HSE06 fit to orders, Monte Carlo predicts that Ruddlesden-Popper K3Mn2F7 (transition: Néel) has a Néel temperature by the fit to orders in HSE06 of 60 K. When it is measured, the Néel temperature is 58.3 K.
HSE06 fit to orders, Monte Carlo predicts that TlPdF6 (space group No. 14) (transition: Néel) has a Néel temperature by the fit to orders in HSE06 of 13 K.
HSE06 fit to orders, Monte Carlo predicts that β-BiFeO3 (space group No. 62) has a Néel temperature by the fit to orders in HSE06 of 458 K. Measurements on BiFeO3 (R3c) find a Néel temperature of 370 °C (G-type).
HSE06 fit to orders, Monte Carlo predicts that LiNi3AlO5 (space group No. 12) (remark: classical, and 349 K with the quantum factor) has a Néel temperature by the fit to orders in HSE06 of 174 K.